DFT results

* hexagonal ScCo3B2 in P6/mmm: mBEEF (remark: doubtful: it includes the strain energy of another functional's geometry) formation energy from the elements -0.49 eV/atom
* tetragonal Hf2SiGeO8 in I-4m2, 1 + 1 superlattice: MACE-MPA-0 (machine-learned potential) formation energy from the elements -3.06 eV/atom
* cubic Y3TiO in Pm-3m: DFT-HSE06 theoretical band gap E_g 0.00 eV
* monoclinic ZrNb2MoS8 in Cm: r2SCAN+D3(BJ) formation energy from the elements -1.26 eV/atom
* MoPt2-type VPt2 in Immm: DFT-PBEsol mean atomic volume 14.2 Å³ per atom; vs measured: volume = 14.39 Å³/atom (diffraction)
* orthorhombic BaSrMg6Ag4 in Pmmm, 1 + 1 superlattice: DFT-HSE06 (remark: doubtful: it includes the strain energy of another functional's geometry) formation energy from the elements -0.19 eV/atom
* orthorhombic Ta6AlGa in Amm2, 1 + 1 superlattice: DFT-PBEsol optical reflectance for 589 nm light 53.27 %, refractive index at 589 nm 3.396, refractive index at 193 nm 1.591
* B1 SrO: DFT-HSE06 formation energy from the elements -2.80 eV/atom; vs measured: formation enthalpy = -592 kJ/mol (298 K, Kubaschewski thermochemical tables)
* tetragonal ScRh2NiC in P4/mmm: SevenNet-0 (machine-learned potential) formation energy from the elements -0.48 eV/atom
* Mn2CoIrPt4 in P4/mmm, 1 + 1 superlattice: DFT-PBEsol (remark: doubtful) spin-orbit-induced magnetic anisotropy energy (positive for an easy axis) 0.932 meV/atom, magnetocrystalline anisotropy energy density (positive for an easy axis) 10.89 MJ/m³
* tetragonal YScN2 in P4/mmm, 1 + 1 superlattice: PET-OMat-S (machine-learned potential) formation energy from the elements -1.80 eV/atom
* ZrTiSe4 in C2/m: rVV10 DOS within ~0.4 eV of E_F 0.306 states/eV per atom
* monoclinic MgCdScN in P2/m, 1 + 1 superlattice: DFT-r2SCAN formation energy from the elements -0.06 eV/atom
* hexagonal MgAu2Ga in P6_3/mmc: DFT-r2SCAN a-axis length 4.378 Å, cell length c 8.699 Å, calculated density 11.22 g cm⁻³, mean nearest-neighbor separation 2.706 Å, mean bond length at the Ga site for 6-fold coordination 2.647 Å; vs measured: a = 4.402, c = 8.54 Å (297 K, diffraction)
* Lu2TaNbO8 in C2, 1 + 1 superlattice: DD-PBE0 theoretical band gap E_g 5.85 eV
* rhombohedral Gd2Ir3Rh3C2 in R-3m, 2 + 2 superlattice: DFT-r2SCAN (remark: doubtful: it includes the strain energy of another functional's geometry) formation energy from the elements -0.38 eV/atom
* ScInTe2 in P-3m1, 3 + 3 superlattice: DFT (LDA) (remark: doubtful: it includes the strain energy of another functional's geometry) formation energy from the elements -0.78 eV/atom
* monoclinic HfTiI5Br in Cm, 1 + 1 superlattice: r2SCAN+D3(BJ) DOS within ~0.4 eV of E_F 0.311 states/eV per atom
* Mo6AlPt in Pm-3, 1 + 1 superlattice: EAM (force field) Hill shear modulus 103.4 GPa, E_VRH 269.9 GPa, maximum zone-centre vibrational frequency of the computational cell 332.5 cm⁻¹, isotropic Poisson ratio (VRH) 0.305, longitudinal acoustic velocity (polycrystalline average) 6.014 km/s, transverse elastic wave velocity in the polycrystal 3.183 km/s
* β-MoGe2: optPBE-vdW DOS within ~0.4 eV of E_F 0.287 states/eV per atom
* Gd2B3C2 in Cmmm: PBEsol+SOC net spin moment 2.01 μB per atom
* tetragonal YPt2B2C in I4/mmm: DFT-r2SCAN mean atomic volume 12.8 Å³ per atom
* ZrGe in Pnma: MS-PBEl DOS within ~0.4 eV of E_F 0.312 states/eV per atom
* monoclinic ScTiAu2 in P2/m, 2 + 2 superlattice: DFT-r2SCAN longitudinal acoustic velocity (polycrystalline average) 3.829 km/s, transverse elastic wave velocity in the polycrystal 1.580 km/s, Debye temperature Θ_D from the average sound velocity 202.8 K